Calculations on MnFe₂O₄ (C2/m) with r²SCAN+U (remark: the magnetic order is undecided) yield a largest atom-resolved magnetic moment of 4.17 Bohr magnetons, a μ0M of 0.38 T and an energy by which FM order is favored over the best competing order of -215.9 meV per magnetic atom. Experiment gives MnFe2O4 (jacobsite, Fd-3m) a saturation magnetisation of 0.503 T. Experiment gives MnFe2O4 (spinel, Fd-3m) an ordered moment of 4.6 μB (for Mn, 4.2 K, tetrahedral A-site average, about 81% Mn, rest Fe, neutron diffraction).
Calculations on EuNi2P4 (Fddd) with r²SCAN+rVV10 (remark: the magnetic order is undecided) yield a largest atom-resolved magnetic moment of 6.74 Bohr magnetons, a μ0M of 0.00 T, a magnitude of the spin polarisation P at the Fermi energy of 0.0 % and an energy by which FM order is favored over the best competing order of -3 meV per magnetic atom.
Calculations on La4NiMn3O12 (C2/m) with r²SCAN+rVV10 yield a largest atom-resolved magnetic moment of 3.60 Bohr magnetons, a μ0M of 0.65 T and an energy by which FM order is favored over the best competing order of 32 meV per magnetic atom.
Calculations on Cs₂Mg₂FeTe₄ (Ibam) with PBE yield a largest atom-resolved magnetic moment of 3.21 Bohr magnetons, a μ0M of 0.00 T and an energy by which FM order is favored over the best competing order of -7 meV per magnetic atom.
Calculations on RaMnO2 (C2/c) with r²SCAN+U yield a largest atom-resolved magnetic moment of 3.70 Bohr magnetons, a μ0M of 0.00 T and an energy by which FM order is favored over the best competing order of -101 meV per magnetic atom.
With r²SCAN+U, we obtain for MgCrTi₂O₆ (P1) a largest atom-resolved magnetic moment of 2.45 Bohr magnetons, a μ0M of 0.00 T and an energy by which FM order is favored over the best competing order of -12 meV per magnetic atom.
With r2SCAN, we obtain for Fe₈Sn (R3̄) a largest atom-resolved magnetic moment of 2.79 Bohr magnetons, a μ0M of 2.14 T, a magnitude of the spin polarisation P at the Fermi energy of 33 % and an energy by which FM order is favored over the best competing order of 260 meV per magnetic atom.
With r2SCAN, we obtain for EuNi₂Sb₂ (I4/mmm) a largest atom-resolved magnetic moment of 6.84 Bohr magnetons, a μ0M of 0.00 T, a magnitude of the spin polarisation P at the Fermi energy of 0.0 % and an energy by which FM order is favored over the best competing order of -7 meV per magnetic atom.
With r2SCAN, we obtain for MnFeP (Pm) a largest atom-resolved magnetic moment of 2.70 Bohr magnetons, a μ0M of 0.00 T, a magnitude of the spin polarisation P at the Fermi energy of 0.0 % and an energy by which FM order is favored over the best competing order of -12 meV per magnetic atom. Experimentally, MnFeP (Pnma) has an ordered moment of 2.6 μB (for Mn).
With r²SCAN+U, we obtain for CoThI₅Br (P1) (remark: the magnetic order is undecided) a largest atom-resolved magnetic moment of 2.65 Bohr magnetons, a μ0M of 0.00 T and an energy by which FM order is favored over the best competing order of 0.0 meV per magnetic atom.
With r²SCAN+D4, we obtain for U2RhBi2 (Pn-3m) a largest atom-resolved magnetic moment of 2.35 Bohr magnetons, a μ0M of 0.39 T, a magnitude of the spin polarisation P at the Fermi energy of 56 % and an energy by which FM order is favored over the best competing order of 32 meV per magnetic atom.
With PBE, we obtain for orthorhombic DyCrO₃ (remark: 4f moments left out) a largest atom-resolved magnetic moment of 2.25 Bohr magnetons, a μ0M of 0.00 T and an energy by which FM order is favored over the best competing order of -43 meV per magnetic atom. As measured, DyCrO3 (Pnma) has an ordered moment of 9.6 μB (for Dy, 1.5 K).
With r²SCAN+U, we obtain for FeVReO₇ (R3) (remark: the magnetic order is undecided) a largest atom-resolved magnetic moment of 3.41 Bohr magnetons, a μ0M of 0.25 T and an energy by which FM order is favored over the best competing order of 0.1 meV per magnetic atom.
With r²SCAN+U, we obtain for MnCrSbO₆ (P4̄2₁m) a largest atom-resolved magnetic moment of 2.78 Bohr magnetons, a μ0M of 0.75 T, a magnitude of the spin polarisation P at the Fermi energy of 100 % and an energy by which FM order is favored over the best competing order of 7 meV per magnetic atom.
Calculations on EuSiO₃ (P2₁2₁2₁) with r2SCAN yield a largest atom-resolved magnetic moment of 6.74 Bohr magnetons, a μ0M of 1.15 T and an energy by which FM order is favored over the best competing order of 2 meV per magnetic atom.
With r²SCAN+U, we obtain for CaMnBr4 (Fdd2) a largest atom-resolved magnetic moment of 4.57 Bohr magnetons, a μ0M of 0.00 T and an energy by which FM order is favored over the best competing order of -11 meV per magnetic atom.